| crystal | space group | system | theory | remark | result | measured |
|---|---|---|---|---|---|---|
| PtNiGeSi | Pmm2 | at 2.5 GPa | SevenNet-0 (machine-learned potential) | without LO-TO splitting | highest zone-center phonon 409 cm⁻¹ | - |
| cotunnite-type lead bromide | Pnma | - | r2SCAN | - | volume 31.5 Å³ per atom | volume = 30.32 Å³/atom (diffraction) |
| InB3P3Sb | P3m1 | - | r2SCAN | - | volume 16.3 Å³ per atom | - |
| Sc2Se3 | P-3m1 | - | PET-MAD-S 1.6+D3(BJ) (machine-learned potential) | without LO-TO splitting | highest zone-center phonon 303 cm⁻¹ | - |